With MACE-MPA-0 (machine-learned potential), we obtain for a neutral missing Cu atom (next to 3 Au and 9 Cu) in Cu₅Au (P6̄2m) (36-atom cell, Cu-rich) a defect formation enthalpy ΔHf of 0.81 eV.
With SG4, we obtain for the (001) surface of yttrium sesquiselenide (Y₂Se₃) (Fddd) (18.1 Å film) an ionization potential (IP) of 5.04 eV.
With MACE-MPA-0 (machine-learned potential), we obtain for Pt3Pd2Cu (P-3m1) (remark: without LO-TO splitting) a top zone-centre optical mode of 220 cm⁻¹.
With PET-MAD-S 1.6 (machine-learned potential), we obtain for the (100) surface of AlInCu₂S₄ (I4̄2m) (5.4 Å film) a surface energy γ of 0.89 J m-2.
Calculations on SnGeSSe (P21/m) with DFT (LDA) yield an electron effective mass m* of 0.16 m0.
Experiment gives bulk Cd2Cu2Ba2S5 (C2/m) a band gap of 2.21 eV (UV-vis diffuse reflectance). With r²SCAN+SOC, we obtain for the (100) surface of Cd₂Cu₂Ba₂S₅ (C2/m) (6.6 Å film) a calculated E_gap of 1.36 eV.
Calculations on a P dopant on a S site (site 4 of 5) in TaHf₂S₅Te (P3m1) (1 in 20) with rVV10 yield a substitution energy E_sub of 2.44 eV.
Calculations on a neutral missing Ta atom in Al₅Ta₄ (I4/mmm) (27-atom cell, Ta-rich) with DFT-r2SCAN yield a defect formation enthalpy ΔHf of 2.28 eV.
Calculations on the (100) surface of ZnPtZr₄ (C2/m) (21.7 Å film) with DFT-PBEsol yield a work function φ of 4.14 eV.
Calculations on a H dopant on an O site (next to 1 Si) in SnGeSi₂O₈ (P4̄) (1 in 16) with DFT-PBEsol yield a substitution energy E_sub of 4.21 eV.
Calculations on Ag4Pd2InSb (Immm) with optB86b-vdW (remark: doubtful: it includes the strain energy of another functional's geometry) yield an enthalpy of mixing ΔH_mix from the I4/mmm end members Ag₆InSb and Pd₆InSb of -32.90 meV atom⁻¹.
Calculations on a neutral Ga antisite on the Al site in Al₂GaZr (I4/mmm) (36-atom cell, from the pure elements) with DFT-HSE06 (remark: doubtful: it includes the strain energy of another functional's geometry) yield a defect formation enthalpy ΔHf of -0.02 eV.